Simulation summary

r²SCAN predicts that CdGa$_{4}$Sb$_{4}$Se (#160) has an electron effective mass m* of 0.03 m0.

r²SCAN predicts that Al$_{3}$Hf$_{2}$Zr (#65) has a frequency of the lowest Γ-point optical mode (negative values denote imaginary frequencies) of 129.3 cm-1.

vdW-DF predicts that Br$_{2}$OSn$_{2}$ (#12) (remark: doubtful: it relaxed to a cell whose proportions differ from the given one's by over 8%) has a frequency of the lowest Γ-point optical mode (negative values denote imaginary frequencies) of 33.74 cm-1.

HSE gives Cd4SnGeO8 (C2/m) (+1% biaxial strain in the (010) plane) an a of 11.35 Å, a lattice constant b of 6.290 Å, a c-axis length of 6.329 Å, a density of 6.791 g/cm3, an average nearest-neighbor distance of 2.027 Å and a shortest bond length from Ge to its first coordination sphere of 1.861 Å.

vdW-DF2 gives Ba$_{4}$BrI$_{4}$P (#12) (biaxial ε$_{∥}$ = +1.6%, (100) plane) a computed E$_{g}$ of 1.65 eV.

r²SCAN predicts that ordered Cd$_{0.2}$Mg$_{0.8}$S$_{0.8}$Se$_{0.2}$ (#119) has a frequency of the lowest Γ-point optical mode (negative values denote imaginary frequencies) of 53.50 cm-1, an average high-frequency dielectric constant of 4.154, a mean long-wavelength refractive index of 2.038 and a linear birefringence (e-ray index minus o-ray index) of -0.006.

vdW-DF-cx gives alpha-GeSe (#62) (remark: without LO-TO splitting) a maximum zone-center phonon frequency (no LO-TO splitting) of 216 cm-1. When GeSe (gamma, hexagonal layered, P63mc) is measured, the highest zone-centre phonon is 269 cm⁻¹ (Raman spectroscopy).

HSE06+D3(BJ) gives HfSnPtSe6 (R3) (at 4.5 GPa) a computed lowest direct bandgap of 1.488 eV.

HSE predicts that HfO$_{6}$SnTi (#149) has an enthalpy of formation of -2.72 eV atom⁻¹.

GGA-PBEsol gives BiCl$_{6}$InLi$_{2}$ (#148) an enthalpy of formation of -1.33 eV atom⁻¹.

r²SCAN predicts that Lu$_{2}$S$_{3}$ (#70) (using the Y$_{2}$S$_{3}$ cell parameters) has a frequency of the lowest Γ-point optical mode (negative values denote imaginary frequencies) of 42.83 cm-1.

PBEsol+DMFT gives ordered W$_{0.5}$Mo$_{0.5}$S$_{2}$ (#187) (biaxial ε$_{∥}$ = +4.5%, (0001) plane) a computed E$_{g}$ of 0.00 eV. In experiments on unstrained W0.5Mo0.5S2 (alloy, P63/mmc), the band gap is 1.4 eV (photoluminescence at ambient conditions).

r2SCAN+rVV10 gives I$_{2}$MoO$_{2}$ (#15) (at 4 gigapascals) a volume strain ε$_{V}$ of -8.285 %.

GGA-PBEsol gives B4NAs2Bi (I-4) a Debye temperature from elastic constants of 582.6 K.

r²SCAN gives AlNb$_{6}$W (#200) a mean atomic volume of 17.5 Å³ per atom.

PET-OMAD-S (machine-learned potential) predicts that Cs2GeCl5I (I4mm) (+1.5% biaxial strain in the (110) plane) has a strain energy of 0.713 meV/atom and an average in-plane stress (σ$_{xx}$ + σ$_{yy}$)/2 (tensile > 0) of 0.234 GPa.

r²SCAN predicts that BaO (#194) (at 6 gigapascals) has a volume strain ε$_{V}$ of -7.902 %.

PET-OMAD-S (machine-learned potential) gives Co$_{2}$MoTa (#65) (remark: without LO-TO splitting) a maximum zone-center phonon frequency (no LO-TO splitting) of 246 cm-1.

PET-OMat-S (machine-learned potential) predicts that Y2Si (R-3m) has a mean atomic volume of 29.9 Å³ per atom.

PET-OMat-S (machine-learned potential) gives Pt$_{3}$W (#194) (remark: without LO-TO splitting) a maximum zone-center phonon frequency (no LO-TO splitting) of 180 cm-1.

r²SCAN gives CaO$_{4}$W (#88) (uniaxial [001] strain of +2%) a frequency of the lowest Γ-point optical mode (negative values denote imaginary frequencies) of 80.80 cm-1, an average high-frequency dielectric constant of 3.570, a mean long-wavelength refractive index of 1.889 and a linear birefringence (e-ray index minus o-ray index) of 0.013. In the lab, unstrained CaO4W (scheelite, I41/a) shows an electronic permittivity of 3.75 (along c), a refractive index of 1.918 (at 589 nm) and a size of the birefringence of 0.016 (at 589 nm, natural).

vdW-DF-C09 gives BLaN$_{2}$ (#166) an electron effective mass m* of 0.46 m0.

r²SCAN predicts that C$_{4}$HfNbTa$_{2}$ (#47) (using the VTa$_{2}$NbC$_{4}$ cell parameters) has an average DOS within approximately ±0.2 eV of the Fermi level of 0.284 states/eV per atom.

GGA-PBEsol predicts that chalcopyrite CdSiAs2 (I-42d) (+2% biaxial strain in the (100) plane) (remark: without LO-TO splitting) has a maximum zone-center phonon frequency (no LO-TO splitting) of 370 cm-1.

GGA-PBEsol gives TaZr2TiN4 (Pmm2) a frequency of the lowest Γ-point optical mode (negative values denote imaginary frequencies) of 121.5 cm-1.

BLYP predicts that Al$_{9}$Mo$_{2}$Ti (#69) (remark: doubtful: it includes the strain energy of another functional's geometry) has an enthalpy of formation of -0.33 eV atom⁻¹.

r2SCAN+SOC predicts that HgPb$_{3}$Se$_{4}$ (#123) has a mean atomic volume of 28.0 Å³ per atom.

HSE predicts that Pb2GaNbO6 (P4/mmm) (remark: doubtful: it includes the strain energy of another functional's geometry) has an enthalpy of formation of -1.91 eV atom⁻¹.

r²SCAN predicts that ordered In$_{0.5}$Ga$_{0.25}$Al$_{0.25}$Sb$_{0.75}$As$_{0.25}$ (#1) (biaxial ε$_{∥}$ = +1%, (001) plane) (remark: without LO-TO splitting) has a maximum zone-center phonon frequency (no LO-TO splitting) of 322 cm-1.

HSE gives Mg2Cd2HgSeTe4 (Cm) a computed E$_{g}$ of 1.59 eV.

r²SCAN predicts that InO$_{4}$Ta (#216) has an enthalpy of formation of -2.33 eV atom⁻¹.

GGA-PBEsol predicts that Ta2BP (P63/mmc) has a mean atomic volume of 13.7 Å³ per atom.